Sc4SeS3 (Pm-3m, cubic) / DFT-PBEsol / bulk modulus: 106 GPa
Pb2SeS (P4/mmm, tetragonal) / DFT-PBEsol / bulk modulus: 56 GPa
TlBiS2 (R-3m) / DFT-PBEsol / bulk modulus: 48 GPa [expt.: bulk modulus 37.65 GPa (powder, equation of state under pressure)]
BN (F-43m) / DFT-PBE / bulk modulus: 374 GPa [expt.: bulk modulus 400 GPa (zinc blende, 300 K)]
B2 ScIr (Pm-3m) / PET-OMAD-S (machine-learned potential) / bulk modulus: 164 GPa
GaAlSb2 (P-4m2, tetragonal) / DFT-PBEsol / bulk modulus: 53 GPa
chalcopyrite AgInS2 (I-42d, tetragonal) / DFT-PBEsol / bulk modulus: 63 GPa [expt.: bulk modulus 54.1 GPa (chalcopyrite)]
CoAl3 (P4/mmm, tetragonal) / DFT-PBEsol / bulk modulus: 113 GPa
Na2HgO2 (I4/mmm, tetragonal) / DFT-PBEsol / bulk modulus: 47 GPa
Cs2PtI6 (Fm-3m) / DFT-PBEsol / bulk modulus: 11 GPa
rock-salt ZrC / DFT-PBE / bulk modulus: 225 GPa [expt.: bulk modulus 223 GPa (cubic, 293 K, polycrystal average from single-crystal data)]
NbCu3 (Pm-3m) / DFT-PBEsol / bulk modulus: 166 GPa
alpha-Sn, under biaxial strain of -2% in the (001) plane / DFT-PBEsol / bulk modulus: 47 GPa [expt.: unstrained Sn (Fd-3m): bulk modulus 42.5 GPa (semiconducting form)]
InSb / PET-OMAD-S (machine-learned potential) / bulk modulus: 49 GPa [expt.: bulk modulus 48.31 GPa]
WNbMo2 (Fm-3m) / DFT (r2SCAN) / bulk modulus: 260 GPa
InAuPdSb (P3m1, trigonal) / PET-OMat-S (machine-learned potential) / bulk modulus: 79 GPa